Simulation summary

Q: What does rigid-ion Morse (force field) give for SnTi₂O₆ in C2 (remark: doubtful)?
A: The mean atomic volume is 21 A^3/atom.

Q: What does DFT-PBEsol give for NaLiTiMoO₆ in R3?
A: The mean atomic volume is 11 A^3/atom.

Q: What does DFT-PBEsol give for Si₂CGe in P3m1?
A: The mean atomic volume is 15 A^3/atom.

Task: estimate the PET-MAD-S 1.6 (machine-learned potential) result for ordered Si₀.₅Ge₀.₁₂₅Sn₀.₃₇₅ in Pm.
Answer: mean atomic volume 26 A^3/atom

Experimentally, CaCl2 (Pnnm) has a volume of 28.09 Å³/atom (diffraction).
Task: estimate the DFT (LDA) result for orthorhombic calcium dichloride in Pnnm.
Answer: mean atomic volume 26 A^3/atom

Task: estimate the DFT-PBEsol result for Ta4Fe4Bi3Sb in P-43m.
Answer: mean atomic volume 18 A^3/atom

In the lab, TbVO4 (I41/amd) shows a volume of 13.44 Å³/atom (diffraction).
Q: What does DFT-PBE give for zircon terbium orthovanadate?
A: The mean atomic volume is 14 A^3/atom.

Q: What does PET-OMat-S (machine-learned potential) give for ordered Mg₀.₅Cd₀.₅Te₀.₅Se₀.₅ in I2₁2₁2₁?
A: The mean atomic volume is 32 A^3/atom.

Q: What does DFT-PBEsol give for In6AlGaSe8 in P-42m?
A: The mean atomic volume is 26 A^3/atom.

Task: estimate the DFT-r2SCAN result for GeSc₂Te₄ in I-4m2.
Answer: mean atomic volume 29 A^3/atom

Q: What does PBE+D3(BJ) give for HfSnSe₄ in C2/m?
A: The mean atomic volume is 25 A^3/atom.

In experiments on GeO2 (P3121), the volume is 13.53 Å³/atom (diffraction).
Task: estimate the PW91 result for α-quartz GeO2 in P3121.
Answer: mean atomic volume 14 A^3/atom

Measurements on LaTaO4 (Cmc21) find a volume of 13.63 Å³/atom (diffraction).
Q: What does DFT-PBEsol give for LaTaO4 in P2/c?
A: The mean atomic volume is 14 A^3/atom.

Task: estimate the DFT-PBEsol result for ordered HgS₀.₂₅Te₀.₇₅ in Fmm2.
Answer: mean atomic volume 32 A^3/atom

Q: What does PET-OMAD-S+D3(BJ) (machine-learned potential) give for Hf₂ZrS₆ in C2/m?
A: The mean atomic volume is 20 A^3/atom.

Q: What does DFT-r2SCAN give for Ti₈C₅ in R-3m?
A: The mean atomic volume is 12 A^3/atom.